Computed values

CsTi3Bi5 intermetallic (No. 191)
functional: optB88-vdW
volume: 30.8 Å³ per atom

NaB3O5 (sodium triborate) (No. 14)
functional: PET-OMat (a learned potential that was trained on PBE), at its own relaxed structure and not DFT's
volume: 11.6 Å³ per atom
experimental value: volume 11.12 Å³/atom (diffraction)

2H-MoSe2 (P63/mmc)
functional: vdW-DF-cx
volume: 20.1 Å³ per atom

L21 Ru2VGe
functional: HSEsol
volume: 13.0 Å³ per atom

ThSi2-type barium digermanide (No. 141)
functional: rev-vdW-DF2
volume: 28.0 Å³ per atom
experimental value: volume 27.93 Å³/atom (diffraction)

C15 LuRh2
functional: optB86b-vdW
volume: 17.0 Å³ per atom
experimental value: volume 16.99 Å³/atom (diffraction)

Fe2GeO4 (iron orthogermanate) (No. 227)
functional: r2SCAN+rVV10
volume: 10.4 Å³ per atom
experimental value: volume 10.63 Å³/atom (diffraction)

dolomite (calcium magnesium carbonate)
functional: LAK
volume: 10.7 Å³ per atom
experimental value: volume 10.65 Å³/atom (diffraction)

monoclinic cupric oxide
functional: rVV10
volume: 11.3 Å³ per atom
experimental value: volume 10.11 Å³/atom (diffraction)

Cs3Bi2I6Cl3 (No. 164)
functional: vdW-DF2
volume: 46.2 Å³ per atom

chalcopyrite copper aluminum disulfide (No. 122)
functional: rev-vdW-DF2
volume: 18.5 Å³ per atom
experimental value: volume 18.57 Å³/atom (diffraction)

YbFe2O4 (ytterbium iron oxide) (No. 166)
functional: PBE+D3
remark: D3 may have made this false
volume: 12.2 Å³ per atom
experimental value: volume 12.33 Å³/atom (diffraction)

zircon gadolinium vanadate
functional: BEEF-vdW
volume: 14.3 Å³ per atom
experimental value: volume 13.63 Å³/atom (diffraction)

FeB-type YNi
functional: vdW-DF2
volume: 21.3 Å³ per atom
experimental value: volume 20.34 Å³/atom (diffraction)

Sr5Nb4O15 (strontium niobium oxide) (No. 165)
functional: HSE06 hybrid DFT
volume: 13.3 Å³ per atom
experimental value: volume 13.30 Å³/atom (293 K, diffraction)

NaBa2Cu3S5 (sodium barium copper sulfide) (No. 12)
functional: r2SCAN meta-GGA
volume: 21.3 Å³ per atom
experimental value: volume 21.35 Å³/atom (293 K, diffraction)

K2Si4O9 (P63/m)
functional: r2SCAN meta-GGA
volume: 12.0 Å³ per atom
experimental value: volume 12.00 Å³/atom (diffraction)

Mg2Si (magnesium silicide) (No. 225)
functional: r2SCAN+rVV10
volume: 21.1 Å³ per atom
experimental value: volume 21.22 Å³/atom (diffraction)

K3GdF6 (potassium gadolinium fluoride) (No. 14)
functional: AM05
volume: 19.5 Å³ per atom

cubic cesium lead chloride
functional: B3LYP
volume: 38.9 Å³ per atom
experimental value: volume 35.22 Å³/atom (diffraction)

β-HfB2O5
functional: SCAN
volume: 8.4 Å³ per atom

B4C (boron carbide) (No. 8)
functional: AM05
volume: 7.2 Å³ per atom

c-hafnium(IV) nitride
functional: OFR2
volume: 10.6 Å³ per atom
experimental value: volume 10.75 Å³/atom (diffraction)

HoNiSb (F-43m)
functional: r2SCAN meta-GGA
volume: 20.7 Å³ per atom
experimental value: volume 20.46 Å³/atom (diffraction)